{"compound": "La₃Ga₅SnO₁₄", "space_group": "P321", "system": "biaxial ε∥ = -3%, (0001) plane", "method": "HSE06+BSE", "n(589 nm) with excitonic effects": 1.994}
{"compound": "C₄H₅ClN₂O₄", "space_group": "P2₁/c", "system": "pressurized to 3 GPa", "method": "rVV10", "remark": "doubtful", "hole effective mass (harmonic mean over directions) [m0]": 7.498}
{"compound": "Ti4RuAu", "space_group": "P4/mmm", "system": "+3.6% uniaxial strain along [001], other dimensions held", "method": "MS-PBEl", "optical reflectivity at a wavelength of 589 nm [%]": 58.50, "index of refraction at 589 nm": 3.665, "extinction coefficient k at 589 nm": 3.683, "index of refraction at 193 nm": 1.128, "extinction coefficient k at 193 nm": 2.275}
{"compound": "AlGa₃P₂As₂", "space_group": "Cm", "system": "pressurized to 2 GPa", "method": "HSE06@PBE", "calculated smallest direct gap [eV]": 2.208}
{"compound": "CsNaZnS2", "space_group": "C2/c", "system": "-1.5% uniaxial strain along [100]", "method": "GGA-PBEsol", "atomic volume [A^3/atom]": 25.7}
{"compound": "CuMnO2", "space_group": "R-3m", "method": "r²SCAN", "density of states within about 0.2 eV of the Fermi energy [states/eV per atom]": 0.403, "mean magnitude of the group velocity on the Fermi surface [10⁵ m/s]": 2.074, "DOS spin polarization near EF [%]": 100, "maximum spin magnetic moment on a single atom [μ_B]": 3.881, "experiment": "CuMnO2 (triclinic low-temperature crednerite (C-1 setting), P-1): ordered moment 3.03 μB (for Mn, 4 K, neutron powder diffraction)"}
{"compound": "AlGaNb₂O₈", "space_group": "Cm", "system": "uniaxial [001] strain of +1%", "method": "GW (G₀W₀@r²SCAN)", "calculated smallest direct gap [eV]": 5.837}
{"compound": "CH₃N₃O₂Se", "space_group": "P-1", "system": "pressurized to 8 GPa", "method": "rVV10", "atomic volume [A^3/atom]": 9.4}